DFT-r2SCAN run on RbLiO [#62] finished: net magnetic moment μ = 0.0 μB per atom
DFT-r2SCAN run on SnTe3O8 [#206] finished: mean atomic volume = 15 Å3/atom [expt.: volume 14.42 Å³/atom (diffraction)]
r²SCAN+U run on NaMn2O4 [P2/m] (remark: the magnetic order is undecided) finished: net magnetic moment μ = 1.0 μB per atom
RPBE run on La2W2C3 [C2/m], (20-1) surface finished: RPBE energy barrier for dissociative chemisorption of H2(g) = 0.00 eV, RPBE energy of H2 fragments coadsorbed on neighboring sites = -0.86 eV, E_TS for H2 dissociation in RPBE = -0.01 eV
DFT-r2SCAN run on Sc2O3 [P-3m1], (01-11) surface finished: ionization potential (same functional as the slab calculation) = 6.09 eV, electron affinity χ at the slab's level of theory = 2.15 eV
DFT-r2SCAN run on Na2O [Fm-3m] finished: calculated lowest direct bandgap = 2.62 eV
DFT-r2SCAN run on (001) AcTlGe surface [#74] finished: electron work function = 4.1 eV
r²SCAN+rVV10 run on tetragonal lead bismuth niobate finished: calculated bandgap energy = 1.6 eV [expt.: PbBi2Nb2O9 (Cmc21): optical gap 2.88 eV (at an unstated temperature, by diffuse reflectance, on a powder)]
DFT-r2SCAN run on SrTbAl4 [#44] finished: formation enthalpy = -0.4 eV atom⁻¹
the study of a defect in HSE06 (on r²SCAN+rVV10's structures) run on TaNbV2O10 [#14], point defect H(i) finished: donor level below the CBM (HSE06) = 0.23 eV, deepest defect level from the nearest band edge (HSE06) = 0.23 eV
VASP (PBEsol, Makov-Payne) run on Sn in Al18Ga28In2N48 at −2% strain finished: depth of the (+/−) charge transition level = -0.440 eV, U (correlation energy) = 0.954 eV, photoionization energy = 0.886 eV
r²SCAN+rVV10 run on (101) Rb3BN2 surface [#139] finished: ionisation energy = 1.0 eV
DFT-r2SCAN run on ZnSc2Ga2O7 [#186] finished: D_calc = 5.05 g cm⁻³, formation energy ΔE_cp relative to the most competing phases = 42 meV/atom, atomisation energy per atom = 5.66 eV atom⁻¹
DD-r²SCANH run on NaScTiO4 [#62] finished: energy by which the lowest direct gap exceeds the band gap with the DD-r2SCANH functional = 0.10 eV
vdW-DF3-opt2 run on orthorhombic germanium monosulfide finished: net magnetic moment μ = 0.0 μB per atom
VASP (RPBE) run on Ag3Pd/Re(0001) (ε = +0.8%, T = 90 °C) finished: d-band centroid = -3.87 eV, E_exch with layer 2 (minimum) = 1.28 eV, ν(M–CO) of atop CO = 400 cm^-1, CO surface coverage = 0.23 ML